Calculated properties

Measurements on CeCu2Si2 (I4/mmm) find a = 4.092, c = 9.91 Å (198 K, diffraction). With HSE06+D3, we obtain for the cerium copper silicide CeCu₂Si₂ (space group I4/mmm, tetragonal) a unit cell dimension a of 4.024 angstrom and a c-axis lattice parameter of 9.782 angstrom.
Calculations on NaYbP₂S₆ (space group P-1, triclinic) with r²SCAN+rVV10 yield an E_form of -0.99 eV atom⁻¹.
Calculations on Ce₆Si₄S₁₇ (space group P-1, triclinic) with r²SCAN+D3 yield a net spin moment of 0.07 μB per atom.
Measurements on NaFeO2 (Pna21) find an ordered moment of 4.2 μB (β, for Fe, 290 K). Calculations on β-NaFeO₂ with HSE06 yield a Fe spin magnetic moment m_s of 3.74 μB.